Simulation summary

| compound | space group | case | method | result | measured |
|---|---|---|---|---|---|
| chalcopyrite CuGaTe2 | I-42d | +3% uniaxial strain along [100], other dimensions held | HISS+SOC | computed smallest direct gap 1.401 eV; strain energy per atom 5.922 meV/atom; longitudinal stress in uniaxial tension (+) or compression (−) 2.268 GPa | unstrained CuGaTe2 (chalcopyrite, I-42d): band gap 1.24 eV (direct) |
| NaSrGaF6 | P312 | - | MS-PBEl | computed smallest direct gap 6.814 eV | - |
| SO2 | Aea2 | - | PBE0-1/3 | computed smallest direct gap 6.735 eV | - |
| K2RbP | Fm-3m, No. 225 | - | HSEsol | computed smallest direct gap 1.607 eV | - |
| Bi2Ca2Ba3O2 | P-4m2, No. 115 | - | HSE12s | computed smallest direct gap 0.837 eV; hole effective mass (harmonic mean over directions) 0.204 m0 | - |
| hexagonal Ga2S3 | - | - | HSE | computed smallest direct gap 2.962 eV | Ga2S3 (Cc): band gap 2.8 eV |
| LaO2 | C2/m | - | GGA-PBEsol | computed smallest direct gap 3.642 eV | - |
| t-HfO2 | - | biaxial ε_∥ = -3%, (110) plane | HSE | computed smallest direct gap 6.239 eV | unstrained HfO2 (monoclinic, P21/c): smallest direct gap 5.61 eV (powder, 300 K, diffuse reflectance) |
| ScKTe2 | R3m | - | evGW0@r2SCAN | computed smallest direct gap 2.613 eV | - |
| In2BaP2 | P6_3/mmc, No. 194 | - | evGW@r2SCAN | computed smallest direct gap 0.736 eV | - |
| TiTeSe2S2 | P-1, No. 2 | biaxial ε_∥ = +2.4%, (100) plane | rVV10 | computed smallest direct gap 0.228 eV | - |
| Au2Sr4AsP | P2/m, No. 10 | - | HISS | computed smallest direct gap 0.922 eV | - |
| orthorhombic tridymite (SiO2) | C222_1, No. 20 | - | DFT-LDA | computed smallest direct gap 5.843 eV | SiO2 (P42/mnm): optical gap 8.75 eV (single crystal, 290 K, optical absorption threshold) |
| AgBSe2 | Cc, No. 9 | at a pressure of 2 GPa | N12-SX | computed smallest direct gap 1.756 eV | - |
| Sc2SeTe2 | R-3m, No. 166 | - | HSE03 | computed smallest direct gap 1.585 eV | - |
| PdP2O6 | Pmna | - | HSE | computed smallest direct gap 4.077 eV | - |
| HfMgLi2Se4 | P2/m, No. 10 | - | GGA-PBEsol | computed smallest direct gap 0.629 eV | - |
| InCdAlO4 | R3m, No. 160 | - | HSE | computed smallest direct gap 2.663 eV | - |
| HfSSe | P6_3mc, No. 186 | - | optB88-vdW | computed smallest direct gap 1.639 eV | - |
| HfMg2O4 | Imma, No. 74 | - | HISS+SOC | computed smallest direct gap 6.867 eV | - |
| TiCdN2 | R-3m, No. 166 | - | HSE | computed smallest direct gap 2.228 eV; hole effective mass (harmonic mean over directions) 0.345 m0 | - |
| TlCaSbBr2Cl4 | C2, No. 5 | - | HSE | computed smallest direct gap 3.912 eV | - |
| AlYN2 | C2/m, No. 12 | - | M05-2X | computed smallest direct gap 5.573 eV | - |
| IrRbS2 | R3m, No. 160 | - | WC | computed smallest direct gap 1.257 eV | - |
| rock-salt BaTe | Fm-3m | - | mTASK | computed smallest direct gap 3.810 eV | - |
| Mo2WS2Se4 | Cm, No. 8 | - | HSE06+D3(BJ) | computed smallest direct gap 1.881 eV | - |
| Sr2V2O7 | C2/m | on the lattice of Ba2V2O7 | HSE | computed smallest direct gap 4.954 eV | unstrained Sr2V2O7 (P-1): band gap 2.97 eV (powder, UV-visible absorption edge) |
| MgTe | F-43m, No. 216 | uniaxial strain ε = -2% along [110] | DSH | computed smallest direct gap 3.647 eV | unstrained MgTe (zincblende, F-43m): band gap 3.4 eV (direct, low temperature) |
| Li4HF3 | Pm-3m | - | HSE | computed smallest direct gap 8.599 eV; hole effective mass (harmonic mean over directions) 2.030 m0; G_Hill 48.75 GPa; VRH-averaged elastic modulus E 116.2 GPa; elastic stiffness constant C11 108.6 GPa; elastic stiffness constant C12 40.04 GPa | - |
| WMoNaCs3O8 | P3m1, No. 156 | biaxial ε_∥ = -0.5%, (0001) plane | vdW-DF3-opt1 | computed smallest direct gap 4.609 eV | - |
| TiZr2HfO8 | P-42m, No. 111 | +1% (100) biaxial strain, out-of-plane dimension fixed | GW (G0W0 from r2SCAN) | computed smallest direct gap 5.316 eV | - |
| 4H-SnS2 | P63mc | +2% biaxial strain in the (0001) plane | DFT-LDA | computed smallest direct gap 1.183 eV | unstrained SnS2 (CdI2 type (C6), P-3m1): smallest direct gap 2.88 eV (direct transition, optical absorption) |